Calculated properties

crystal  symmetry  measured  method  remark  calculated band gap [eV]
BiCuO8W2  P-1  smallest direct gap = 1.97 eV (triclinic, powder, steady-state photoluminescence)  DD-r2SCANH with spin-orbit coupling  -  2.2
Nd2Ge2O7 (neodymium digermanate)  C2/m  -  r2SCAN  4f levels left out  4.5